NaMgAlS3 (C2/c) was studied in r2SCAN (remark: doubtful), where its directional harmonic mean hole mass ⟨1/mh*⟩⁻¹ equals 1.146 mₑ.

Ga5AlP6 (C222) (-1.2% biaxial strain in the (001) plane) was studied in PBEsol, where its average electron effective mass equals 0.33 mₑ.

Within SevenNet-l3i5 (machine-learned potential), MnFe₃ (P4/mmm) (remark: doubtful: it relaxed to a cell whose proportions differ from the given one's by over 8%) is found to have an atomic volume of 11 Å³/atom.

Within r2SCAN, rock-salt NbC (Fm-3m) is found to have a compression modulus of 311 GPa. Experiment gives it a bulk modulus of 296 GPa.

Si₃Ge₅ (P-43m) ((001)-plane biaxial strain: +1%) was studied in CHGNet 0.3.0 (machine-learned potential), where its strain energy per atom equals 0.259 meV per atom and its direction-averaged in-plane stress σip (positive for tension) equals 0.227 GPa.

Within SevenNet-l3i5 (machine-learned potential), PdSe (P42/m) is found to have an atomic volume of 21 Å³/atom. When PdSe (P42/mbc) is measured, the volume is 19.50 Å³/atom (153 K, diffraction).

Within LDA, TaTiSi4 (Amm2) (on the lattice of ZrTiSi4) is found to have an electronic density of states near the Fermi level (within about 0.2 eV) of 0.487 states/eV per atom.

Within PET-OMat-S (machine-learned potential), NbMoPt₆ (P-6m2) (under uniaxial strain of +2% in the [0001] direction) is found to have a strain energy per atom of 5.386 meV per atom and a uniaxial stress σ (positive in tension) of 5.381 GPa.

Ge4Si3C (Cm) was studied in r2SCAN, where its unit-cell parameter a equals 13.82 angstrom, its cell length b equals 3.757 angstrom, its c lattice constant equals 6.462 angstrom, its calculated density equals 4.300 g/cc, its average nearest-neighbour interatomic distance equals 2.181 angstrom and its β (conventional cell) equals 117.1 deg.

Sn5Ge4Si (R3m) was studied in r2SCAN+SOC (remark: doubtful: it includes the strain energy of another functional's geometry), where its formation energy per atom equals 0.1 eV atom⁻¹.

Within PET-MAD-S 1.6 (machine-learned potential), BaCaTi₂O₆ (I-42m) ((100)-plane biaxial strain: +3.6%) is found to have an atomic volume of 13 Å³/atom.

MnV2O6 (C2/m) (at 4 GPa) was studied in PBE, where its max. atomic spin moment ms equals 4.173 μ_B.

Within PBEsol, CdZn₅S₆ (R3m) (under uniaxial strain of +2% in the [0001] direction) is found to have a theoretical band gap of 1.4 eV.

Within LDA, ZrGeO₄ (zirconium germanate) (I-4m2) ((110)-plane biaxial strain: +3%) is found to have a strain energy per atom of 14.92 meV per atom and a direction-averaged in-plane stress σip (positive for tension) of 6.558 GPa.

Within AM05, CdZnTe₂ (P6₃mc) is found to have an atomic volume of 32 Å³/atom.

Within PBEsol, face-centered cubic platinum is found to have an electronic density of states near the Fermi level (within about 0.2 eV) of 1.767 states/eV per atom, an average Fermi velocity of 4.371 10⁵ m/s, a direction-averaged ωp of 8.878 eV and a ρ × λ (directional average) of 3.451 10⁻¹⁶ Ω m². Experimentally, it has a plasma energy of 5.1 eV.

Within PBEsol, Cr3Si-type Nb₃Rh ((001)-plane biaxial strain: -0.8%) is found to have an atomic volume of 16 Å³/atom. In the lab, unstrained Nb3Rh (Pm-3n) shows a volume of 16.73 Å³/atom (diffraction).

Within PET-OMat-S (machine-learned potential), rhombohedral Sb (R-3m) is found to have an atomic volume of 32 Å³/atom. Experimentally, it has a volume of 30.20 Å³/atom (diffraction).

Within PBE+U, Cs₃Ni₂F₇ (I4/mmm) is found to have a max. atomic spin moment ms of 1.830 μ_B.

Within PBE, CdHgZn₂S₄ (P3m1) ((0001) biaxial strain, ε∥ = +2.4%, ε⊥ = 0) is found to have a theoretical minimum direct band gap of 0.651 eV.

AlGa2P3O12 (C2) (+1% uniaxial strain along [010]) was studied in PBE, where its theoretical band gap equals 4.6 eV.

Within LDA, Nb₄SiCN₂ (C2/m) ((001) biaxial strain, ε∥ = +4.5%, ε⊥ = 0) is found to have an electronic density of states near the Fermi level (within about 0.2 eV) of 0.394 states/eV per atom, a strain energy per atom of 89.80 meV per atom and a direction-averaged in-plane stress σip (positive for tension) of 22.01 GPa.

HfZr2NbO8 (Pmm2) (-0.8% uniaxial strain along [001]) was studied in PBEsol, where its theoretical band gap equals 0.0 eV.

Within LDA, YGaN₂ (P-4m2) is found to have a compression modulus of 141 GPa.

Within PBE, InScNP (P3m1) is found to have an atomic volume of 20 Å³/atom.

PtCo₃Si₄ (Amm2) ((010)-plane biaxial strain: +1.5%) was studied in PBEsol, where its atomic volume equals 12 Å³/atom.

Within PBE+D3(BJ), Ti₃V₂S₂Se₈ (P3m1) is found to have an atomic volume of 19 Å³/atom.

2H-BaMnO3 (P63/mmc) (no spin) was studied in PBE (remark: doubtful: it includes the strain energy of another functional's geometry), where its total energy relative to the ferromagnetically initialized calculation equals 920.2 meV per Mn atom.

Within LDA, InAlPSb (P3m1) ((10-10)-plane biaxial strain: -0.8%) is found to have an electronic density of states near the Fermi level (within about 0.2 eV) of 0.080 states/eV per atom.

Within PBEsol, MoO₂ (molybdenum dioxide) (P4₂/mnm) (in the PbO₂ lattice) is found to have an electronic density of states near the Fermi level (within about 0.2 eV) of 0.332 states/eV per atom, a spin polarization ratio near the Fermi energy of 99.71 % and a max. atomic spin moment ms of 1.881 μ_B.

CuInO₂ (copper indium oxide) (P4mm) was studied in MACE-MPA-0 (machine-learned potential), where its atomic volume equals 13 Å³/atom. Measurements on CuInO2 (R-3m) find a volume of 13.60 Å³/atom (diffraction).

WMoS₃Se (Cm) ((100)-plane biaxial strain: +1.5%) was studied in GFN1-xTB (tight binding), where its average electron effective mass equals 0.70 mₑ.